DFT results

Formula & Symmetry & System & Method & Remark & Result & experimental value \\
\hline
Ti₆Al₂C₅ & R-3m & - & DFT (r2SCAN) & - & calculated band gap 0.00 eV & - \\
Zr₈Nb₈SnSb₇ & P4mm & - & DFT (r2SCAN) & - & V/N 21.2 Å³/atom & - \\
(112)-oriented Be₂GeSiN₄ surface & I-4 & - & DFT (r2SCAN) & may be polar & E_surf 3.11 J/m^2 & - \\
(001)-oriented CsHf₂Te₃Se surface & P2₁/m & - & r²SCAN+rVV10 & - & work function 0.98 eV & - \\
SrHf₂Ta₄N₁₀ & Amm2 & - & DFT (r2SCAN) & - & calculated smallest valence-to-conduction band separation at the same k-point 0.92 eV & - \\
Rb₃GdMgHfO₆ & P-6c2 & - & an estimate of Ce³⁺'s light (PBEsol ΔSCF and a learned potential's force constants) & - & estimated Stokes shift for trivalent cerium 0.22 eV; estimated bandwidth of each component of the Ce³⁺ emission doublet at 300 K 202 meV & - \\
Ti₉Si₅Te₂ & P2₁/c & - & DFT (PBEsol) & - & calculated density 5.34 g cm⁻³; formation energy with respect to competing phases 8 meV atom⁻¹; N(EF) 0.61 per eV per atom & - \\
Hf12HgTl2Pb4B6Bi3 & P-6m2 & - & r²SCAN+rVV10 & - & calculated density 12.19 g cm⁻³; formation energy with respect to competing phases 15 meV atom⁻¹; cohesive energy (E_coh) 5.62 eV atom⁻¹; N(EF) 0.35 per eV per atom & - \\
ScHf4N5 & R-3m & - & DFT (r2SCAN) & - & calculated density 11.93 g cm⁻³; formation energy with respect to competing phases 22 meV atom⁻¹; cohesive energy (E_coh) 7.32 eV atom⁻¹; N(EF) 0.28 per eV per atom & - \\
GaSeI & I4₁/a & Zn substitutional on Ga & r²SCAN+rVV10, against HSE06's band edges & - & energy of the defect's acceptor level (E_VBM = 0) 0.89 eV; min(ET − EV, EC − ET) for the deepest defect level 0.89 eV; defect luminescence band maximum 1.34 eV; classical energy barrier to non-radiative capture at the defect 0.65 eV & - \\
Sr₃NiNb₂O₉ & P-3c1 & - & r²SCAN, with faces that a learned potential relaxed and DFT didn't & - & E_form of a 5 nm particle from MLFF-relaxed slabs not re-relaxed in DFT -2.832 eV atom⁻¹ & - \\
byströmite (MgSb₂O₆) & - & - & DFT (r2SCAN) & - & calculated smallest valence-to-conduction band separation at the same k-point 2.11 eV & optical gap = 4.3 eV (powder, optical) \\
Y₂RhCuAs₂ & Pmmn & - & DFT (r2SCAN) & - & bulk modulus B 109 GPa & - \\
Ga2Al2Ge4TeSe3 & R3m & - & r²SCAN+rVV10 & - & ΔHf -0.45 eV atom⁻¹ & - \\
HfTi₅N₅ & C2/m & neutral N-site vacancy, N-rich growth conditions & DFT (r2SCAN) & - & E_form 3.28 eV & - \\
(0001)-oriented benitoite-type TlGe₃TaO₉ surface & - & - & HSE06, with the vacuum from r²SCAN & - & HSE06 ionisation potential (IP) for the lowest-energy facet 7.41 eV & - \\